mercury(II) selenide (R3m) | GGA-PBEsol | average volume per atom 29.0 Å^3/atom [experiment: HgSe (F-43m): volume 28.07 Å³/atom (diffraction)]